Computed values

Calculations on LiBaB9O15 (space group R-3c, #167) with HSE06 yield a theoretical lowest direct bandgap of 7.40 eV. Calculations on TiAu2 (space group I4/mmm, #139) with HSEsol yield a volume of 16.4 A^3/atom. Experiment gives it a volume of 16.74 Å³/atom (diffraction).